Simulation summary

copper iron oxide CuFeO₂ (Amm2) by r2SCAN+U → largest local moment 3.76 μB, μ_0M_s 0.00 T, magnetic energy difference ΔE = E_other − EFM (lowest-energy other order) -121 meV per magnetic atom; vs measured: CuFeO2 (delafossite, rhombohedral, R-3m): saturation moment per atom 1.25 μB (powder, in a saturating field, 8 K, pulsed-field magnetization); CuFeO2 (R-3m): ordered moment 4.4 μB (for Fe, by neutron diffraction)
FeB-type MnB (Pnma) by DFT (r2SCAN) → largest local moment 2.15 μB, μ_0M_s 1.46 T, absolute spin polarisation at the Fermi level 28 %, magnetic energy difference ΔE = E_other − EFM (lowest-energy other order) 114 meV per magnetic atom; vs measured: saturation moment per atom 0.96 μB
manganese cobalt antimonide Mn₃CoSb₅ (C2/m) by r2SCAN+rVV10 (remark: the magnetic order is undecided) → largest local moment 3.72 μB, μ_0M_s 0.66 T, absolute spin polarisation at the Fermi level 24 %, magnetic energy difference ΔE = E_other − EFM (lowest-energy other order) 4 meV per magnetic atom
barium rhenium oxide Ba₂ReO₄ (I4/mmm) by hybrid DFT (HSE06) → largest local moment 1.33 μB, μ_0M_s 0.00 T
GeNb₄Te₈ (Imm2) by DFT (r2SCAN) → largest local moment 0.06 μB, μ_0M_s 0.01 T, absolute spin polarisation at the Fermi level 47 %, magnetic energy difference ΔE = E_other − EFM (lowest-energy other order) 69 meV per magnetic atom
Fe13Pt3 (Amm2) by DFT (r2SCAN) → largest local moment 3.03 μB, μ_0M_s 2.21 T, absolute spin polarisation at the Fermi level 50 %, magnetic energy difference ΔE = E_other − EFM (lowest-energy other order) 87 meV per magnetic atom
magnesium iron indium nitride Mg₃FeInN₄ (C222₁) by DFT (r2SCAN) → largest local moment 3.65 μB, μ_0M_s 0.00 T, magnetic energy difference ΔE = E_other − EFM (lowest-energy other order) -46 meV per magnetic atom
NiPd2F6 (Pbca) by r2SCAN+U → largest local moment 1.73 μB, μ_0M_s 0.00 T, magnetic energy difference ΔE = E_other − EFM (lowest-energy other order) -56 meV per magnetic atom